Calculated properties

| formula | symmetry | case | experiment | theory | remark | result |
|---|---|---|---|---|---|---|
| Ag3NiNbO5 | P2/c | - | - | r2SCAN+U | - | crystal density 6.73 g/cm³; energy above the convex hull of competing phases 7 meV per atom |
| L12 HfPt3 | Pm-3m | - | - | derived from r2SCAN and from the RPA on formation and cohesion (on r2SCAN's orbitals) | - | formation energy difference (RPA − DFT) 0.02 eV per atom |
| Ti3V10O16 | Pm-3n | - | - | r2SCAN+U | - | stabilisation energy of non-collinear magnetic order with respect to the lowest-energy collinear order 0.5 meV per magnetic atom; noncollinear stabilization energy with the crystal structure held fixed 4.8 meV per magnetic atom; noncoplanar stabilization energy relative to the most stable coplanar or collinear spin configuration 0.5 meV per magnetic atom; E(trial's own order) − E(lowest order found, collinear or not) 0.5 meV per magnetic atom; spin-spin angle θ_ij of the nearest noncollinear pair 125 deg; net magnetic moment per magnetic atom with unconstrained spin directions 0.00 μB |
| Sc6MnNi | Amm2 | - | - | r2SCAN | - | crystal density 3.76 g/cm³; energy above the convex hull of competing phases 27 meV per atom; crystal binding energy relative to isolated atoms 4.13 eV per atom; density of states at the Fermi level 1.00 per eV per atom |
| FeTa3N6 | P-1 | - | - | r2SCAN | - | average volume per atom 12.4 Å^3/atom |
| CuMn2Cr2VS8 | Imm2 | - | - | r2SCAN | - | site magnetic moment (max.) 3.82 μB; volume magnetization μ_0M 0.74 T; magnitude of the spin polarization at the Fermi level 100 %; energy of the lowest non-ferromagnetic order relative to the ferromagnetic state 24 meV per magnetic atom |
| Pb5Ti6SnO18 | Pmm2 | - | - | r2SCAN+rVV10 | - | net spin moment 0.00 μB per atom |
| MnCuSn | F-43m | - | - | r2SCAN | - | average volume per atom 18.2 Å^3/atom |
| AgSbO3 | Pn-3 | - | AgSbO3 (Fd-3m): band gap 2.3 eV (powder, spectroscopic ellipsometry) | r2SCANh | - | calculated smallest direct band-gap energy E_g,dir 1.75 eV; crystal density 6.69 g/cm³; energy above the convex hull of competing phases 50 meV per atom |
| FeSnSe2O6 | P1 | - | - | r2SCAN+U+rVV10 | - | average volume per atom 14.0 Å^3/atom |
| Nb3SiC | Cmcm | - | - | PBEsol+DMFT at 600 K with a fixed double counting, paramagnetic | - | DMFT gap in the paramagnetic phase 0.0 eV; DMFT mass renormalization 1.08; DMFT-calculated electronic heat capacity coefficient per f.u. 6.9 mJ/(mol K²); largest single-axis instantaneous local moment from dynamical mean-field theory 1.71 μB; DMFT long-time local moment along one axis in the paramagnetic state, maximum over sites 0.10 μB |
| SrAgNbO4 | Cccm | - | - | HSE06 | - | net spin moment 0.00 μB per atom |
| W3Ni3BP2 | P-62m | - | - | r2SCAN | - | center of gravity of the occupied Ni d-projected DOS -2.91 eV |
| W2ReSi | P42/mmc | - | - | r2SCAN | - | average volume per atom 14.6 Å^3/atom |
| Li2Co2Rh2Ga5 | Cmcm | - | - | r2SCAN | the magnetic order is undecided | net spin moment 0.29 μB per atom |
| Ru5PdGa6 (101) | Immm | - | - | r2SCAN | - | electron work function 4.38 eV |
| Nb2Cr4C3 | P-3m1 | - | - | r2SCAN | - | net spin moment 0.00 μB per atom |
| BiNbO4 | P3121 | - | - | r2SCAN | - | net spin moment 0.00 μB per atom |
| CaC2-type BaC2 | - | - | - | diffusion Monte Carlo on cohesion (with LDA's fixed nodes) | - | E_coh (DMC) 5.79 eV per atom |
| Sc2BiTe (10-10) | P63/mmc | - | - | r2SCAN | - | surface energy γ 0.67 J/m² |
| CaSn2Se4F2 | Aea2 | - | - | r2SCAN | - | calculated band gap E_g 0.45 eV |
| CuIn2GeO6 | Pna21 | - | - | r2SCAN | - | site magnetic moment (max.) 0.64 μB; volume magnetization μ_0M 0.00 T; energy of the lowest non-ferromagnetic order relative to the ferromagnetic state -13 meV per magnetic atom |
| LiFe2F6 | P42nm | - | - | r2SCAN+U | - | crystal density 3.82 g/cm³; energy above the convex hull of competing phases -9 meV per atom |
| TlNdVN3 | P4/nmm | ISPIN = 1 | - | r2SCAN | - | average volume per atom 15.9 Å^3/atom |